With BEEF-vdW, we obtain for trigonal HfRh8Zn3 (P3m1) a mean atomic volume of 16 A^3/atom. With BEEF-vdW, we obtain for cubic Mo (Fd-3m) a mean atomic volume of 17 A^3/atom. When Mo (Im-3m) is measured, the volume is 15.59 Å³/atom (diffraction).